HfSeTe, sheet, +1.5% biaxial strain in its plane by PBEsol (remark: without LO-TO splitting) => top zone-centre optical mode 204 cm-1
D019 Ti3Ga in P63/mmc, hexagonal, uniaxial [11-20] strain of +1.5% by PET-MAD-S 1.6+D3(BJ) (machine-learned potential) (remark: without LO-TO splitting) => top zone-centre optical mode 293 cm-1
YAlO3 in R-3c, rhombohedral, (0001) plane strained biaxially by +1% by PET-MAD-S 1.6 (machine-learned potential) (remark: without LO-TO splitting) => top zone-centre optical mode 756 cm-1
GeSi3 in P3m1, trigonal, (0001) plane strained biaxially by +2.4%, remaining dimensions unchanged by GFN1-xTB (tight binding) (remark: without LO-TO splitting) => top zone-centre optical mode 397 cm-1 [measured: Si0.75Ge0.25 (diamond-type random alloy, Fd-3m): highest zone-centre phonon 502 cm⁻¹ (film, 300 K, Raman scattering)]
Pb2TiO4 in I4/mmm, tetragonal by PBEsol (remark: without LO-TO splitting) => top zone-centre optical mode 508 cm-1
Al3NP2 in P3m1 by PBE (remark: without LO-TO splitting) => top zone-centre optical mode 656 cm-1
Ga2AlNAs2 in P3m1, trigonal by MACE-MPA-0 (machine-learned potential) (remark: without LO-TO splitting) => top zone-centre optical mode 552 cm-1
W2Ta3 in Fmmm, orthorhombic by PBEsol (remark: without LO-TO splitting) => top zone-centre optical mode 194 cm-1
BAl2AsSb2 in P3m1, trigonal by PET-OMAD-S (machine-learned potential) (remark: without LO-TO splitting) => top zone-centre optical mode 581 cm-1
K3VBi2O9 in P4/mmm by PET-OMat-S (machine-learned potential) (remark: without LO-TO splitting) => top zone-centre optical mode 619 cm-1
breithauptite (NiSb) in P63/mmc by LDA (remark: without LO-TO splitting) => top zone-centre optical mode 267 cm-1
LaAgZnAs2 in P3m1, trigonal by PBE (remark: without LO-TO splitting) => top zone-centre optical mode 182 cm-1
Sc3AlO6 in Cm, monoclinic by MACE-MPA-0 (machine-learned potential) (remark: without LO-TO splitting) => top zone-centre optical mode 674 cm-1
Tl3AsSe3 in R3m by PBEsol (remark: without LO-TO splitting) => top zone-centre optical mode 233 cm-1
beta-tin Si in I41/amd by PBE (remark: without LO-TO splitting) => top zone-centre optical mode 327 cm-1 [measured: Si (Fd-3m): highest zone-centre phonon 520 cm⁻¹ (Raman scattering)]
CdBeSSe in P3m1, trigonal by RPBE+U (remark: without LO-TO splitting) => top zone-centre optical mode 497 cm-1